formula  space group  case  functional  remark  result  experimental value
ZnSiH₆  Imma, No. 74  -  PBE  -  volumetric mass density 1.737 g cm⁻³; mean nearest-neighbour (NN) spacing 1.621 Å; a 6.357 Å; unit-cell parameter b 6.415 Å; c-axis lattice parameter 9.330 Å; average distance from the Si site to its 6 nearest neighbors 1.613 Å  -
Pb₃SiSe  P3m1, No. 156  -  PBE  -  volumetric mass density 7.676 g cm⁻³; mean nearest-neighbour (NN) spacing 2.883 Å; a 4.316 Å; c-axis lattice parameter 9.769 Å  -
NbCoNi₂Al₂  Amm2, No. 38  -  PBEsol  -  volumetric mass density 7.130 g cm⁻³; mean nearest-neighbour (NN) spacing 2.488 Å; a 2.718 Å; unit-cell parameter b 4.320 Å; c-axis lattice parameter 12.82 Å; average distance from the Nb site to its 14 nearest neighbors 2.728 Å  -
Ag₂BiSb  P-6m2, No. 187  -  PBE  -  volumetric mass density 8.954 g cm⁻³; mean nearest-neighbour (NN) spacing 2.883 Å; a 4.539 Å; c-axis lattice parameter 5.679 Å; average distance from the Ag site to its 8 nearest neighbors 2.945 Å  -
Pb₂SnTiO₆  P4/mmm, No. 123  -  r2SCAN  -  volumetric mass density 8.695 g cm⁻³; mean nearest-neighbour (NN) spacing 2.140 Å; a 4.021 Å; c-axis lattice parameter 7.995 Å; average distance from the Sn site to its 6 nearest neighbors 2.030 Å  -
rocksalt InP  -  -  PBE  -  volumetric mass density 5.710 g cm⁻³; mean nearest-neighbour (NN) spacing 2.768 Å; a 5.535 Å; shortest distance between indium and a neighbouring atom 2.768 Å  InP (F-43m): density = 4.81 g/cm³
GaAl₃N₄  P-43m, No. 215  -1% biaxial strain in the (001) plane  PBE  -  volumetric mass density 3.967 g cm⁻³; mean nearest-neighbour (NN) spacing 1.908 Å; minimum first-shell coordination distance d_min of N 1.900 Å; maximum first-shell N–neighbour separation r_max 1.962 Å; ε_⊥ (normal to the (001) plane) 1.028 %  -
SrCaPb₂Se₆  I-42m, No. 121  -  PBEsol  -  volumetric mass density 5.584 g cm⁻³; mean nearest-neighbour (NN) spacing 2.753 Å; a 7.208 Å; c-axis lattice parameter 11.63 Å; average distance from the Se site to its 2 nearest neighbors 2.734 Å  -
WNbSe₂Te₂  P3m1, No. 156  -  r²SCAN+D3(BJ)  -  volumetric mass density 8.035 g cm⁻³; mean nearest-neighbour (NN) spacing 2.631 Å; a 3.489 Å; c-axis lattice parameter 13.53 Å; average distance from the Nb site to its 6 nearest neighbors 2.681 Å  -
Ga₂SbAs  P3m1, No. 156  -  PBEsol  -  volumetric mass density 5.446 g cm⁻³; mean nearest-neighbour (NN) spacing 2.508 Å; a 4.155 Å; c-axis lattice parameter 6.854 Å; average distance from the Sb site to its 4 nearest neighbors 2.606 Å  -
CoPt₃Si₄  Pm, No. 6  -  PBE  -  volumetric mass density 10.91 g cm⁻³; mean nearest-neighbour (NN) spacing 2.372 Å; a 5.447 Å; unit-cell parameter b 3.546 Å; c-axis lattice parameter 5.961 Å; β (conventional cell) 90.42 degrees  -
AuSb₂  Fm-3m, No. 225  -  PBEsol  doubtful  volumetric mass density 9.421 g cm⁻³  AuSb2 (cubic, Pa-3): density = 9.98 g/cm³
MgGeO₂  Amm2, No. 38  -  PBE  -  volumetric mass density 4.117 g cm⁻³; mean nearest-neighbour (NN) spacing 2.088 Å; a 4.156 Å; unit-cell parameter b 4.152 Å; c-axis lattice parameter 18.08 Å; average distance from the Ge site to its 6 nearest neighbors 2.420 Å  -
SnMoTe₄  P-6m2, No. 187  -  rev-vdW-DF2  -  volumetric mass density 7.173 g cm⁻³; mean nearest-neighbour (NN) spacing 2.917 Å; a 3.609 Å; c-axis lattice parameter 14.88 Å; average distance from the Te site to its 3 nearest neighbors 2.917 Å  -
Sr₂NiMoO₆  Fm-3m, No. 225  +2% biaxial strain in the (001) plane  PBEsol  -  volumetric mass density 5.788 g cm⁻³; mean nearest-neighbour (NN) spacing 2.090 Å; minimum first-shell coordination distance d_min of Sr 2.770 Å; maximum first-shell Sr–neighbour separation r_max 2.818 Å; ε_⊥ (normal to the (001) plane) -1.529 %  -
Cs₂InCoF₆  Fm-3m, No. 225  -  PBEsol  doubtful  volumetric mass density 5.515 g cm⁻³; a 8.736 Å  -
C₇Si  P3m1, No. 156  -  PBE  -  volumetric mass density 3.387 g cm⁻³; mean nearest-neighbour (NN) spacing 1.583 Å; a 2.668 Å; c-axis lattice parameter 8.919 Å; average distance from the C site to its 4 nearest neighbors 1.631 Å  -
TaZrTi₂Si₄  Pmmm, No. 47  -  PBEsol  -  volumetric mass density 6.479 g cm⁻³; mean nearest-neighbour (NN) spacing 2.594 Å; a 3.642 Å; unit-cell parameter b 4.478 Å; c-axis lattice parameter 7.549 Å; average distance from the Ta site to its 12 nearest neighbors 2.849 Å  -
Rb₂CuSbCl₆  P-3m1, No. 164  -  PBEsol  -  volumetric mass density 3.500 g cm⁻³; mean nearest-neighbour (NN) spacing 2.759 Å; a 7.170 Å; c-axis lattice parameter 6.063 Å; average distance from the Sb site to its 6 nearest neighbors 2.635 Å  -
Li₂GeS₃  Cmc2₁, No. 36  -  r2SCAN  -  volumetric mass density 2.485 g cm⁻³; mean nearest-neighbour (NN) spacing 2.263 Å; a 11.74 Å; unit-cell parameter b 6.785 Å; c-axis lattice parameter 6.131 Å; average distance from the Li site to its 4 nearest neighbors 2.443 Å  -
LuOBr  P4/nmm  -  PBEsol  -  volumetric mass density 7.711 g cm⁻³; mean nearest-neighbour (NN) spacing 2.462 Å; a 3.704 Å; c-axis lattice parameter 8.503 Å; average distance from the Lu site to its 4 nearest neighbors 2.148 Å  a = 3.765, c = 8.354 Å
rock-salt AlAs  Fm-3m  -  PBEsol  -  volumetric mass density 4.691 g cm⁻³; mean nearest-neighbour (NN) spacing 2.623 Å; a 5.245 Å; average distance from the Al site to its 6 nearest neighbors 2.623 Å  AlAs (F-43m): density = 3.79 g/cm³ (298 K)
A15 V₃Al  -  -  PBEsol  -  volumetric mass density 5.565 g cm⁻³; mean nearest-neighbour (NN) spacing 2.446 Å; a 4.752 Å; average distance from the V site to its 14 nearest neighbors 2.761 Å  a = 4.83 Å (X-ray powder diffraction)
Lu6AuIn  Pm-3  -  PBE  -  volumetric mass density 10.89 g cm⁻³; mean nearest-neighbour (NN) spacing 3.040 Å; a 5.921 Å; average distance from the In site to its 12 nearest neighbors 3.312 Å  -